Calculated properties

crystal  space group  functional  calculated electronic band gap [eV]  experimental value
beta-CuCNS  P6₃mc, hexagonal  DFT-PBEsol  1.89  band gap = 3.6 eV